DFT results

A sheet of TiS2 was studied in LDA, where its average two-dimensional elastic modulus E2D equals 87.45 N/m. ZrFe6Ge6 (space group P6/mmm) (+2.4% biaxial strain in the (11-20) plane) was studied in r²SCAN, where its magnetic moment per atom equals 1.1 μB per atom. CuPt-ordered InP₀.₅As₀.₅ ((10-10) in-plane biaxial strain of -1.5%) was studied in HSE06, where its computed minimum direct band gap equals 0.856 eV. monoclinic antimony sulphoiodide (space group P2₁/m) (uniaxial ε_[100] = -1.5%, ε⊥ = 0) was studied in PET-MAD-S 1.6+D3(BJ) (machine-learned potential), where its uniaxial tensile stress (negative in compression) equals -0.361 GPa. In the lab, CuCl (P63mc) shows a volume of 21.25 Å³/atom (diffraction). rock-salt copper monochloride was studied in GGA-PBEsol, where its atomic volume equals 16 Å³/atom. Within GFN1-xTB (tight binding), trigonal ordered Ge₀.₆₂₅Si₀.₃₇₅ (space group P3m1) (-3.6% [0001] uniaxial strain) is found to have an atomic volume of 23 Å³/atom. orthorhombic SnFeLiO₄ (space group Imma) was studied in PBE+U, where its atomic volume equals 12 Å³/atom. rhombohedral Ti₃Sc₄O₁₂ (space group R-3) was studied in GGA-PBEsol, where its orientationally averaged effective hole mass (harmonic average) equals 0.964 m_0. orthorhombic lead(II) titanate (space group Amm2) was studied in GGA-PBEsol, where its computed minimum direct band gap equals 2.265 eV. Experimentally, Mn3O4 (I41/amd) has an ordered moment of 4.2 μB (give or take 0.1, for Mn²⁺ on the tetrahedral site, the largest, at 10 K, by neutron diffraction, on a powder of the natural mineral). Within GGA-PBEsol, orthorhombic manganomanganic oxide (space group Fdd2) is found to have a highest spin magnetic moment among all atomic sites of 3.554 μB. When AlAs (F-43m) is measured, the volume is 22.67 Å³/atom (diffraction). Within r²SCAN, rock-salt AlAs (space group Fm-3m) is found to have an atomic volume of 18 Å³/atom. Within LAK, tetragonal Ti₂PbGeO₆ (space group P4mm) is found to have a computed Eg of 1.9 eV. Within revPBE+D3, monoclinic zinc hexafluorostannate (space group Pm) ((100) in-plane biaxial strain of +1%) is found to have a computed Eg of 1.6 eV. Within PBE+D3(BJ), HfPtSe4 (space group P2/m) (+1% biaxial strain in the (100) plane) is found to have a cell parameter a of 5.839 Å, a lattice parameter b of 3.778 Å, a c lattice constant of 6.162 Å, a ρ of 8.428 g/cm^3, an average nearest-neighbor distance ⟨dNN⟩ of 2.578 Å and a minimum distance from Hf to its nearest neighbors of 2.656 Å. When Ni3Al (Pm-3m) is measured, the shear modulus is 77.8 GPa (L1_2), the Young's modulus is 201 GPa (γ', polycrystalline average), the C11 is 224 GPa (single crystal), the C12 is 148.6 GPa (cubic, single crystal), the C44 is 125.8 GPa (cubic, single crystal) and the Poisson's ratio is 0.305 (cubic L12, ceramic, 300 K). Within MACE-MPA-0 (machine-learned potential), L12 trinickel aluminide is found to have a Hill shear modulus of 75.22 GPa, a Hill-averaged Young's modulus of 195.2 GPa, an elastic constant C11 of 207.8 GPa, an elastic constant C12 of 136.8 GPa, an elastic constant C44 of 123.7 GPa and a Poisson's ratio (Hill) of 0.297. As measured, unstrained PbNb0.5Fe0.5O3 (alloy, rhombohedral perovskite, R3m) has a density of 8.47 g/cm³ (ceramic, 298 K, X-ray density, X-ray diffraction). Within GGA-PBE, tetragonal NbFePb₂O₆ (space group P4/mmm) ((100) in-plane biaxial strain of -0.5%) is found to have a c lattice constant of 8.162 Å, a ρ of 8.447 g/cm^3, an average nearest-neighbor distance ⟨dNN⟩ of 2.125 Å, a minimum distance from Pb to its nearest neighbors of 2.670 Å, a largest Pb–ligand distance in the first coordination shell of 3.044 Å and a (100) out-of-plane strain of 0.345 %.